Calculated properties

## L10 AuCu in P4/mmm
RPA@r2SCAN results
remark: doubtful: it includes the strain energy of another functional's geometry
ΔH_f: -0.06 eV atom⁻¹
experiment: formation enthalpy -18 kJ/mol (at 320 K, by liquid tin solution calorimetry)

## KZnInCl6 in P312
r2SCAN meta-GGA results
ΔH_f: -1.59 eV atom⁻¹